Formula	Space group	Theory	Average volume per atom [A^3/atom]	measured
Nd8CaS9F8	P4/nmm	r2SCAN meta-GGA	18	-
MgCu4As2	R-3m	r2SCAN meta-GGA	15	-
ZnTiF6	R-3	r²SCAN+rVV10	12	-
La3SbS3	Cc	r2SCAN meta-GGA	26	-
ZnCuNi3Tb	R3m	DFT (PBEsol)	13	-
B2CN2	R3m	r2SCAN meta-GGA	6	-
Ge5O6F8	C2/m	r²SCAN+rVV10	10	-
Ir2BaSi2	I4/mmm	DFT (PBE)	21	-
InNi6Sb	I4/mmm	r2SCAN meta-GGA	13	-
alpha-BiBO	C2	r2SCAN meta-GGA	11	volume 11.13 Å³/atom (diffraction)
EuF3 (europium trifluoride)	Cmcm	r2SCAN meta-GGA	13	EuF3 (Pnma): volume 12.74 Å³/atom (diffraction)
CsPt2AuS4	Cmmm	r²SCAN+rVV10	28	-
Cu2Al2SeS3	C2	HSE06+D3	19	-
Au2IrY2	I4/mmm	r²SCAN+rVV10	20	-
SmScO3	R-3c	r2SCAN meta-GGA	13	SmScO3 (Pnma): volume 12.70 Å³/atom (diffraction)
Li2TiO3	Cmc21	r2SCAN meta-GGA	11	Li2TiO3 (C2/c): volume 8.86 Å³/atom (diffraction)
Ba2LuTaO6	Fm-3m	r2SCAN meta-GGA	15	-
LaAl2Ge2	P-3m1	r2SCAN meta-GGA	22	volume 22.43 Å³/atom (diffraction)
cubic Laves phase Ir2Sr	-	r2SCAN meta-GGA	19	-
ThCeO4	P4/mmm	r²SCAN+rVV10	14	-
CaRh3B2	P6/mmm	r2SCAN meta-GGA	13	volume 12.98 Å³/atom (diffraction)
Y2B2Cl	P-6m2	r2SCAN meta-GGA	16	-
PbRu2Er2	Cmmm	r2SCAN meta-GGA	23	-
GaGdLa2O6	Cmc21	r2SCAN meta-GGA	15	-
SnRuLa	P4/nmm	r2SCAN meta-GGA	25	-
NiPrSb	P63/mmc	r2SCAN meta-GGA	23	-
HgAs2O3	P6/mmm	optB86b-vdW	23	-
cubic cesium tin(IV) bromide	-	rev-vdW-DF2	35	-
NiS	F-43m	DFT (PBE)	16	NiS (R3m): volume 14.02 Å³/atom (diffraction)
pre-perovskite PTO	I4/m	r²SCAN+rVV10	14	volume 14.65 Å³/atom (293 K, diffraction)
Mo5Ti2S13	R3	r2SCAN meta-GGA	18	-
CsCl-type CdLa	-	DFT (PBE)	31	volume 29.89 Å³/atom (diffraction)